[HSE06] WCr3(110) surface (Fm-3m, cubic), 10.3 Å film: computed bandgap energy = 0.00 eV
[MS-PBEl] CsCl-type neptunium arsenide(110) surface, 9.7 Å film: mean density of states in a window of roughly ±0.2 eV centred on EF = 2.671 states/eV per atom, near-EF spin polarization = 93.76 %, maximum atom-resolved spin moment = 3.984 Bohr magnetons
[r2SCAN+rVV10] LiSrAs (Pnma), (010) surface, 9.0 Å film: computed bandgap energy = 1.29 eV
[PET-OMat-S (machine-learned potential)] FeCu3Sb4Te4 (Pm) (remark: not the ground state): B0 = 44 GPa
[WC] KMnVF6(11-20) surface (P312, trigonal), 10.9 Å film: net magnetic moment μ = 0.78 μ_B/atom
[HSE06] Ru2PtAl3, (101)-cut slab, about 11 Å thick ({310} on the underlying cubic axes), with Si for the outermost Al: mean density of states in a window of roughly ±0.2 eV centred on EF = 0.295 states/eV per atom
[PBEsol] Y5Ge3 (P63/mcm, hexagonal), Al atom occupying a Ge lattice site, 1 in 12: substitutional energy = 1.63 eV
[LDA] MgCd2S3 (Cm, monoclinic), neutral vacant Mg site (site 2 of 2), 36-atom cell: M_tot per cell = 0.000 Bohr magnetons, maximum atom-resolved spin moment = 0.000 Bohr magnetons
[HSE06] strontium peroxide (SrO2) (Cmcm, orthorhombic), Lu atom occupying a Sr lattice site, 1 in 12 (remark: doubtful): computed largest spacing between adjacent energy levels near the Fermi level = 2.930 eV
[HSE06] Mg5Hf3 (P4/mmm, tetragonal) (remark: doubtful: it includes the strain energy of another functional's geometry): ΔEf = 0.03 eV per atom
[HSE06] MgRh2Si (Cmcm, orthorhombic), neutral vacant Rh site, 24-atom cell: mean density of states in a window of roughly ±0.4 eV centred on EF = 0.354 states/eV per atom
[HSE06] BaIrAs2 (Cmcm), (001) surface, 4.5 Å film (remark: doubtful: it includes the strain energy of another functional's geometry): E_surf = 0.57 J/m^2
[PBEsol] Hf3SnN2 (P63/mmc, hexagonal): mean density of states in a window of roughly ±0.4 eV centred on EF = 0.298 states/eV per atom
[r2SCAN] Sn6Ge9Si (Cm, monoclinic), neutral vacant Ge site (site 9 of 9), 32-atom cell (remark: doubtful: a label or description may not fit the structure that was computed): mean radial shift ⟨Δr⟩ of the defect's first neighbours (negative if inward) = -0.513 angstrom
[r2SCAN] CsTlF2(001) surface (C2/m, monoclinic), 16.2 Å film: computed lowest direct band-gap energy E_dir = 4.210 eV
[PBEsol] LaPdCuSn2(010) surface (P21/m, monoclinic), 11.1 Å film: vacuum work function = 4.07 eV
[r2SCAN-L] PdTi2Ge2(100) surface (P4/mbm, tetragonal), 9.6 Å film: vacuum work function = 3.67 eV
[PBEsol] MgSbAs (Cmc21, orthorhombic): atomic volume = 24.6 Å3/atom
[PBEsol] SrMgAg, (100)-cut slab, about 8 Å thick (on the ordered crystal's own axes), with Cu for the outermost Ag: vacuum work function = 3.28 eV
[HISS] Mn3Ga4 (R-3m), (0001) surface, 13.0 Å film: net magnetic moment μ = 1.63 μ_B/atom
[HSE06] SrSb2(010) surface (P21/m, monoclinic), 10.8 Å film: mean density of states in a window of roughly ±0.2 eV centred on EF = 0.538 states/eV per atom
[HSE12] Pb2SeTe (Pmmn): computed lowest direct band-gap energy E_dir = 1.011 eV [measured: PbSe0.5Te0.5 (alloy, Fm-3m): band gap = 0.3 eV (300 K, optical gap)]
[r2SCAN] CdHgZnTe3 (P3m1), (11-20) surface, 4.5 Å film: electron affinity = 3.40 eV
[LDA] MgPb2HgSe4 (I-42m, tetragonal): hole conductivity effective mass (directional harmonic mean) = 0.570 m0
[HSE06] Au3Cu13 (Amm2, orthorhombic), Ag atom occupying an Au lattice site (next to 2 Au and 10 Cu), 1 in 6: mean density of states in a window of roughly ±0.4 eV centred on EF = 0.231 states/eV per atom
[BEEF-vdW] Hf4NbZn5(101) surface (P4/mmm, tetragonal), 13.0 Å film: vacuum work function = 4.16 eV
[DD-PBE0] Bi2InS4I (C2/m, monoclinic), Sb atom occupying a S lattice site (next to 1 Bi and 2 In), 1 in 24: computed largest spacing between adjacent energy levels near the Fermi level = 0.710 eV, computed gap between the highest occupied and lowest unoccupied levels = 0.626 eV, M_tot per cell = 1 Bohr magnetons, maximum atom-resolved spin moment = 0.200 Bohr magnetons
[HSE06] Pd4GaAl3 (R3, rhombohedral), neutral Ga-on-Pd antisite (13-fold site), 32-atom cell: mean density of states in a window of roughly ±0.4 eV centred on EF = 0.137 states/eV per atom
[rVV10] WMo2S5Te (P3m1), neutral W-on-Te antisite, 36-atom cell: M_tot per cell = 1.98 Bohr magnetons, maximum atom-resolved spin moment = 0.814 Bohr magnetons
[r2SCAN+D3(BJ)] TeSe2 (C2, monoclinic), neutral vacant Te site, 24-atom cell: mean radial shift ⟨Δr⟩ of the defect's first neighbours (negative if inward) = -0.267 angstrom, displacement d_max of the most displaced host atom = 0.286 angstrom
[AM05] beta-LiPb, Ag atom occupying a Pb lattice site, 1 in 16 (remark: doubtful: it includes the strain energy of another functional's geometry): substitutional energy = 0.34 eV
[r2SCAN] In2TeS (Pmn21) (remark: doubtful: it relaxed to a cell whose proportions differ from the given one's by over 8%): hole conductivity effective mass (directional harmonic mean) = 0.724 m0, isotropic shear modulus μ (Hill approximation) = 14.66 GPa, Young's modulus (Voigt–Reuss–Hill average) = 35.56 GPa, maximum zone-centre vibrational frequency of the computational cell = 306.7 cm-1, formation energy referenced to the Pnnm phases of InS and InTe = 22.33 meV/atom, ν_VRH = 0.213